DFT results

Compound & Symmetry & System & experimental value & Functional & Computed bandgap [eV] \\
\hline
TiIn & #74 & - & - & r2SCAN meta-GGA & 0.0 \\
Hf$_{2}$Si$_{2}$PCl & #99 & - & - & DFT (PBE) & 0.0 \\
InGaAlAs$_{3}$(010) slab & #44 & d$_{slab}$ = 10.3 Å & - & PBE0@PBE & 2.1 \\
NaSnP(11$\bar{2}$0) slab & #186 & d$_{slab}$ = 5.9 Å & bulk NaSnP (P63mc): band gap 0.95 eV (powder, diffuse reflectance) & PBE0@PBE & 2.1 \\
BiSb$_{5}$Te$_{9}$ & #8 & isolated sheet, 2-layer stack & - & r2SCAN+D3(BJ) & 0.7 \\
InTaO$_{2}$S$_{2}$ & #65 & - & - & DFT (PBE) & 0.0 \\
AuCrO2 & R-3m & (11-20) surface, 6.1 Å film & - & DFT (PBE) & 0.3 \\
ThNi & - & (100)-cut slab, approximately 14 Å thick, with La on the outermost Th sites & - & DFT (PBEsol) & 0.0 \\
rock-salt CsCl & Fm-3m & (001) surface, 10.4 Å film & bulk CsCl (Pm-3m): band gap 8.3 eV & DFT-LDA & 4.5 \\
rock-salt PbTe & - & - & band gap 0.19 eV (rock salt, 4 K, earlier experiment) & HSE06@PBE & 1.1 \\
Hf$_{2}$ZrSnO$_{8}$ & #6 & - & - & HSE06@PBE & 4.2 \\
wurtzite CdS & P63mc & (11-20) surface, 4.2 Å film & bulk CdS (wurtzite, P63mc): band gap 2.42 eV (at Γ) & HSE06@PBE & 3.2 \\
Ga$_{2}$PAs(11$\bar{2}$0) slab & #156 & d$_{slab}$ = 3.9 Å & bulk GaP0.5As0.5 (alloy, F-43m): band gap 2.05 eV & HSE06@PBE & 2.6 \\
TiTa$_{2}$Si$_{6}$(001) slab & #21 & d$_{slab}$ = 13.1 Å & - & vdW-DF2 & 0.0 \\
NaLiTaNbO$_{6}$ & #146 & - & - & PBE0@PBE & 5.8 \\
VWMoSi$_{6}$(100) slab & #42 & d$_{slab}$ = 6.7 Å & - & DFT (PBEsol) & 0.0 \\